Simulation summary

1. PrCd2Sb [P4/mmm]: r2SCAN+rVV10 heat of formation -0.6 eV/atom
2. YCu₆Al₆ [Immm, no. 71]: r2SCAN meta-GGA net spin moment 0.0 Bohr magnetons per atom
3. Co11Ga24Al [I4/mmm]: r2SCAN meta-GGA (remark: the magnetic order is undecided) maximum on-site magnetic moment 0.52 μB, volume magnetization μ0M 0.07 T, unsigned degree of spin polarisation at EF 2 %
4. Al₁₆Ti₇NbO₄₀ [Fmm2, no. 42]: r2SCAN meta-GGA ρ_calc 3.80 g cm⁻³, formation energy with respect to competing phases 38 meV per atom, atomization energy per atom 6.54 eV/atom
5. KZnAs [P6₃/mmc, no. 194]: r2SCAN+rVV10 net spin moment 0.0 Bohr magnetons per atom
6. SrNiIr [Imma, no. 74]: r2SCAN meta-GGA ρ_calc 10.50 g cm⁻³, formation energy with respect to competing phases 58 meV per atom, atomization energy per atom 4.71 eV/atom, D(EF) 0.57 per eV per atom
7. Mg₂₈Cd₂ZnGeO₃₂ [I4/mmm, no. 139]: r2SCANh heat of formation -2.7 eV/atom
8. Ti₃Ta₂MoB₄ [Amm2, no. 38], (122) slab: r2SCAN meta-GGA surface formation energy 3.0 J/m^2
9. mcbirneyite (Cu₃V₂O₈): r2SCAN meta-GGA bulk modulus B 66 GPa [lab value: bulk modulus = 52 GPa (high-pressure synchrotron X-ray diffraction)]
10. BeCdGe₂P₄ [I4̄, no. 82]: r2SCAN meta-GGA (remark: no self-trapped carrier was found) self-trapping energy of the electron polaron 0.00 eV
11. Zn₂GeSiSb₄ [I4̄, no. 82]: the study of doping limits (r2SCAN, against HSE06's band edges) n-type Fermi-level limit below EC 0.197 eV, EF − EV at the p-type doping limit -0.32 eV
12. HfNbC [Pmn2₁, no. 31], (010) slab: r2SCAN meta-GGA work function φ 3.4 eV
13. Tl₃TaSe₄ [I4̄3m, no. 217], (100) slab: r2SCAN+rVV10 surface formation energy 0.3 J/m^2
14. Na2Ti2As2O [I4/mmm]: r2SCAN meta-GGA heat of formation -1.4 eV/atom
15. ZrSnO₃ [R3̄, no. 148], start: r²SCAN: G0W0@r2SCAN lowest direct QP gap from one-shot GW starting from r2SCAN 4.50 eV, G₀W₀/r²SCAN gap difference Eg(direct) − Eg(fundamental) 0.97 eV
16. BaInAs [P4/nmm, no. 129]: r2SCAN meta-GGA heat of formation -0.9 eV/atom
17. sulvanite-type Cu₃VTe₄: r2SCAN meta-GGA electronic part of the relative permittivity at the r²SCAN level 10.67
18. NbO [Pm3̄m, no. 221], (100) slab: r2SCAN meta-GGA r²SCAN adsorption energy of F -2.384 eV
19. AgSb₇Te₁₆F₄₈ [P1, no. 1]: r2SCAN+rVV10 ρ_calc 5.06 g cm⁻³, formation energy with respect to competing phases 108 meV per atom, atomization energy per atom 3.40 eV/atom
20. Zr₄GaN₂ [Cmcm, no. 63]: r2SCAN meta-GGA heat of formation -1.4 eV/atom
21. LaTa₂O₆ [C2/m, no. 12], (110) slab: r2SCAN meta-GGA work function φ 3.1 eV
22. Zr₂PbN [P6₃/mmc, no. 194]: r2SCAN meta-GGA shear modulus μ 61 GPa, modulus of elasticity in tension 160 GPa
23. In3SbO7 [Pnma], no spin: HSE06 hybrid DFT calculated minimum direct band gap 2.58 eV, ρ_calc 7.20 g cm⁻³
24. CeCoIn₅ [P4/mmm, no. 123]: r2SCAN meta-GGA ρ_calc 7.98 g cm⁻³, formation energy with respect to competing phases -3 meV per atom, atomization energy per atom 3.29 eV/atom, D(EF) 0.47 per eV per atom